Calculated properties

Compound	Space group	System	measured	Functional	Remark	Result
NaCu3S2	C2/m	-	-	GGA-PBE	-	electron effective mass 0.19 m_0
ZrVC2	R-3m	-1.2% uniaxial strain along [11-20]	-	LDA (VWN)	-	density of electronic states g(E) within roughly 0.2 eV on either side of the Fermi level 0.452 states/eV per atom; average vF 3.939 10⁵ m/s
Si6C5Ge	Cm	biaxially strained by +0.5% in the (001) plane	-	GGA-PBE	-	calculated electronic band gap 0.00 eV
GaAl4PAs4	R3m	-	-	PET-OMat-S+D3(BJ) (machine-learned potential)	-	Hill-averaged shear modulus GH 41.19 GPa; isotropic Young's modulus in the Voigt–Reuss–Hill (VRH) scheme 104.3 GPa; C11 137.3 GPa; C12 46.95 GPa; C13 38.32 GPa; C33 146.7 GPa
ZrMoPt4Si6	Pm	-	-	PET-OMat-S (machine-learned potential)	-	atomic volume 15.7 Å3/atom
SrAu2	P6/mmm	(0001) in-plane biaxial strain of -1.5%, no out-of-plane cell relaxation	-	r²SCAN	without LO-TO splitting	highest phonon wavenumber at q = 0 (without LO–TO splitting) 136 cm^-1
Pb2ZrTaO6	P4/mmm	-1.5% biaxial strain in the (001) plane	-	SevenNet-l3i5 (machine-learned potential)	-	total energy per atom referenced to zero strain 6.698 meV atom⁻¹; mean in-plane normal stress in the tension-positive convention -5.170 GPa
Mg2C	Fm-3m	-3.6% uniaxial strain along [001]	unstrained Mg2C (cubic, Fm-3m): density 2.503 g/cm³	GGA-PBEsol	-	calculated density 2.615 g/cm3; average nearest-neighbor distance 2.322 Å; shortest C–X distance (X in the first shell) 2.322 Å; longest C bond length in the first coordination shell 2.322 Å; average Poisson strain 0.061 %
B2NP	P-3m1	-	-	rVV10	-	bulk elastic modulus 86 GPa
WC-type HfN	-	-	HfN (Fm-3m): formation enthalpy -373.6 kJ/mol (298.15 K)	GGA-PBE	doubtful	formation energy per atom -1.29 eV atom⁻¹
SnSi3O8	Fmm2	-	-	rigid-ion Morse (force field)	-	atomic volume 20.4 Å3/atom
Pb2STe	C2/m	+3% [001] uniaxial strain	-	WC	-	calculated electronic band gap 0.31 eV
YB6	Pm-3m	biaxially strained by +1.5% in the (111) plane	-	CHGNet 0.3.0 (machine-learned potential)	-	atomic volume 9.9 Å3/atom
TaNbO5	Pm	under 8 GPa pressure	-	LAK	-	calculated electronic band gap 3.21 eV
B2 HfCo	Pm-3m	-	volume 15.84 Å³/atom (diffraction)	PET-OMat-S (machine-learned potential)	not the ground state	atomic volume 15.7 Å3/atom
WMo2N3	C2/m	shear strain of +3.6% between the [100] and [010] directions	-	GGA-PBEsol	-	density of electronic states g(E) within roughly 0.4 eV on either side of the Fermi level 0.455 states/eV per atom; total energy per atom referenced to zero strain 10.97 meV atom⁻¹; shear stress 9.948 GPa
L21 Co2VSi	-	-	-	GGA-PBE	-	total magnetic moment per atom 0.70 μ_B/atom
BaPbTi2O6	Pmm2	biaxially strained by -3% in the (001) plane	-	GGA-PBE	-	hole effective mass mh* harmonically averaged over directions 0.841 m_0
hcp Mg	-	-	-	GGA-PBE	-	density of electronic states g(E) within roughly 0.2 eV on either side of the Fermi level 0.400 states/eV per atom
LaPd3B	Pm-3m	under 4 GPa pressure	-	GGA-PBE	-	density of electronic states g(E) within roughly 0.2 eV on either side of the Fermi level 0.887 states/eV per atom; C11 200.3 GPa; C12 119.2 GPa; C44 -28.06 GPa
SrLa	Pm-3m	-	-	PET-MAD-S 1.6 (machine-learned potential)	-	total-energy difference E − E_Cmmm 19.67 meV atom⁻¹
Mg2MnAs2O9	I4cm	-	-	PBE+U	-	atomic volume 14.6 Å3/atom
Ti2SiGe	Pmma	biaxially strained by +4.5% in the (100) plane	-	GGA-PBEsol	-	longest Ge bond length in the first coordination shell 2.610 Å; (100) out-of-plane strain -4.090 %
ZrWSe2Te2	P3m1	-	-	GGA-PBE	doubtful	density of electronic states g(E) within roughly 0.4 eV on either side of the Fermi level 0.500 states/eV per atom